Computed values

## TlGdTi2O6 in No. 26
HSE06, on the structure from r²SCAN results
electronic permittivity in HSE06: 5.71

## ordered Sn0.5Ge0.5Te in No. 160
HSE06, on the structure from r²SCAN+rVV10 results
electronic permittivity in HSE06: 34.15

## baddeleyite titania
HSE06, on the structure from r²SCANh results
electronic permittivity in HSE06: 6.10
observed: TiO2 (rutile, P42/mnm): electronic permittivity = 7.37 (weighted mean over directions)

## boron bismuthide in No. 186
HSE06, on the structure from r²SCAN+rVV10 results
electronic permittivity in HSE06: 13.45

## Sr2CaHgB4O10 in P-1
HSE06, on the structure from r²SCAN results
electronic permittivity in HSE06: 2.87

## TiVO3 in No. 161
HSE06, on the structure from r²SCAN+U results
electronic permittivity in HSE06: 9.46

## sodium metaborate in No. 166
HSE06, on the structure from r²SCAN results
electronic permittivity in HSE06: 2.08

## In6MoO12 in No. 148
HSE06, on the structure from r²SCAN results
electronic permittivity in HSE06: 4.78

## BiNbO2(SeO3)2 in Aem2
HSE06, on the structure from r²SCAN+rVV10 results
electronic permittivity in HSE06: 4.41

## fergusonite yttrium niobate
HSE06, on the structure from r²SCAN results
electronic permittivity in HSE06: 4.24

## ordered Sn0.5Ge0.5S in No. 4
HSE06, on the structure from r²SCAN+rVV10 results
electronic permittivity in HSE06: 8.96

## Pb4La4Ti7O24 in P1
HSE06, on the structure from r²SCANh results
electronic permittivity in HSE06: 5.64

## silicon diselenide in No. 122
HSE06, on the structure from r²SCAN+rVV10 results
electronic permittivity in HSE06: 5.81

## CaTa2O6 in Pbcn
HSE06, on the structure from r²SCAN results
electronic permittivity in HSE06: 3.84

## Na4Eu(CN2)3 in Im-3m
HSE06, on the structure from r²SCAN results
electronic permittivity in HSE06: 3.38

## rutile GeO2 in P42/mnm
HSE06, on the structure from B3LYP results
electronic permittivity in HSE06: 3.92
observed: electronic permittivity = 4.4 (along c)

## Ba2Gd2O5 in No. 99
HSE06, on the structure from r²SCAN results
electronic permittivity in HSE06: 3.71

## chromium niobate in No. 113
HSE06, on the structure from r²SCAN+U results
electronic permittivity in HSE06: 5.37

## SiC3 in F-43m
HSE06, on the structure from r²SCAN results
electronic permittivity in HSE06: 4.03

## RbLiMg5Zn2Te8 in No. 5
HSE06, on the structure from r²SCAN results
electronic permittivity in HSE06: 4.05

## germanium monoselenide in No. 36
HSE06, on the structure from r²SCAN+D4 results
electronic permittivity in HSE06: 21.12

## 6H-silicon carbide
HSE06, on the structure from r²SCAN results
electronic permittivity in HSE06: 6.45
observed: electronic permittivity = 6.7 (6H, 300 K)

## IrTa3O9 in No. 182
HSE06, on the structure from r²SCANh results
electronic permittivity in HSE06: 5.57

## germanium monotelluride in No. 186
HSE06, on the structure from r²SCAN+rVV10 results
electronic permittivity in HSE06: 15.86
observed: GeTe (R3m): electronic permittivity = 35 (2e+20 carriers per cm³, p-type)